Simulation summary

PBEsol gives ordered Ta0.5Nb0.5N [#187] an a-axis lattice constant of 2.950 Å, a c-axis lattice parameter of 5.529 Å, a crystal density of 12.03 g/cm3, a mean nearest-neighbour (NN) spacing of 2.193 Å, a shortest Ta nearest-neighbour distance of 2.192 Å and a largest Ta–ligand distance in the first coordination shell of 2.192 Å.
PBEsol predicts that a nanosheet of tantalum palladium selenide Ta2PdSe6 (+1.6% uniaxial strain in its plane, at right angles to a shortest lattice vector) has an a-axis lattice constant of 3.341 Å, a unit-cell edge length b of 19.05 Å, a mean nearest-neighbour (NN) spacing of 2.524 Å, a distance between the outermost atomic planes of 3.868 Å, a shortest Pd nearest-neighbour distance of 2.457 Å and a largest Pd–ligand distance in the first coordination shell of 2.459 Å.
PBE predicts that KYAg8 [C2/m] (-1.5% biaxial strain in the (001) plane) has an a-axis lattice constant of 13.52 Å, a unit-cell edge length b of 4.456 Å, a c-axis lattice parameter of 7.938 Å, a crystal density of 7.213 g/cm3, a mean nearest-neighbour (NN) spacing of 2.864 Å and a shortest Y nearest-neighbour distance of 3.063 Å.
r²SCAN gives ThO2 [Fm-3m] an a-axis lattice constant of 5.602 Å, a crystal density of 9.977 g/cm3, a mean nearest-neighbour (NN) spacing of 2.426 Å and a minimum pair distance r_min around Th sites of 2.426 Å. When it is measured, a = 5.597 Å (fluorite, 293 K, 15 ppm metal impurities) and the density is 9.87 g/cm³ (288 K).
PBEsol predicts that L11 NiCu [R-3m] (at 1.5 GPa) has an a-axis lattice constant of 2.466 Å, a c-axis lattice parameter of 12.16 Å, a crystal density of 9.505 g/cm3, a mean nearest-neighbour (NN) spacing of 2.466 Å, a shortest Cu nearest-neighbour distance of 2.466 Å and a largest Cu–ligand distance in the first coordination shell of 2.477 Å.
PBEsol predicts that sulphur (S) [#154] (remark: doubtful) has an a-axis lattice constant of 4.356 Å.
PBEsol predicts that ordered Si0.5Ge0.5 [#8] (at 0.5 GPa) has an a-axis lattice constant of 13.00 Å, a unit-cell edge length b of 3.923 Å, a c-axis lattice parameter of 5.543 Å, a crystal density of 3.922 g/cm3, a mean nearest-neighbour (NN) spacing of 2.378 Å and a shortest Ge nearest-neighbour distance of 2.400 Å.
PBE gives tetragonal molybdenum(IV) oxide (started as rutile) an a-axis lattice constant of 4.670 Å, a c-axis lattice parameter of 3.200 Å, a crystal density of 6.088 g/cm3, a mean nearest-neighbour (NN) spacing of 2.013 Å and a minimum pair distance r_min around Mo sites of 2.013 Å. As measured, it has a = 4.847, c = 2.814 Å (diffraction). As measured, MoO2 (P21/c) has a density of 6470 kg/m³ (298 K).
PBEsol gives the titanium tantalum vanadium carbide Ti2TaVC4 [#12] (-4.5% biaxial strain in the (001) plane) an a-axis lattice constant of 9.634 Å, a unit-cell edge length b of 2.907 Å, a c-axis lattice parameter of 5.402 Å, a crystal density of 8.378 g/cm3, a mean nearest-neighbour (NN) spacing of 2.059 Å and a shortest Ti nearest-neighbour distance of 2.057 Å.
LDA gives ordered Zr0.5Ti0.5Ge0.5Si1.5 [#5] (+2% biaxial strain in the (001) plane) an a-axis lattice constant of 5.039 Å, a unit-cell edge length b of 8.607 Å, a c-axis lattice parameter of 5.012 Å, a crystal density of 5.228 g/cm3, a mean nearest-neighbour (NN) spacing of 2.595 Å and a shortest Si nearest-neighbour distance of 2.577 Å.
PBEsol predicts that ordered Ga0.5Al0.5As0.5P0.5 [#25] has an a-axis lattice constant of 3.932 Å, a unit-cell edge length b of 3.935 Å, a c-axis lattice parameter of 5.560 Å, a crystal density of 3.910 g/cm3, a mean nearest-neighbour (NN) spacing of 2.394 Å and a shortest P nearest-neighbour distance of 2.380 Å.
PBE gives the Mg-Hf-Ag-Tl compound MgHfAgTl [#216] an a-axis lattice constant of 6.952 Å, a crystal density of 10.18 g/cm3 and a mean nearest-neighbour (NN) spacing of 3.010 Å.
PBE predicts that Pb2Hf2N3F3 [#47] (at 4 GPa) has an a-axis lattice constant of 4.059 Å, a unit-cell edge length b of 4.209 Å, a c-axis lattice parameter of 8.628 Å, a crystal density of 9.804 g/cm3, a mean nearest-neighbour (NN) spacing of 2.250 Å and a shortest Hf nearest-neighbour distance of 2.025 Å.
PBE gives zinc-blende InP [F-43m] an a-axis lattice constant of 5.961 Å, a crystal density of 4.571 g/cm3 and a mean nearest-neighbour (NN) spacing of 2.581 Å. As measured, it has a = 5.86 Å (single crystal, 300 K) and a density of 4.79 g/cm³ (theoretical density).
PBE gives ZrWN2 [P-6m2] an a-axis lattice constant of 2.956 Å, a c-axis lattice parameter of 5.954 Å, a crystal density of 11.17 g/cm3 and a mean nearest-neighbour (NN) spacing of 2.213 Å.
PBEsol gives the scandium gallium yttrium nitride Sc2GaY2N5 [#139] an a-axis lattice constant of 3.309 Å, a c-axis lattice parameter of 22.51 Å, a crystal density of 5.491 g/cm3, a mean nearest-neighbour (NN) spacing of 2.159 Å, a shortest Ga nearest-neighbour distance of 2.033 Å and a largest Ga–ligand distance in the first coordination shell of 2.033 Å.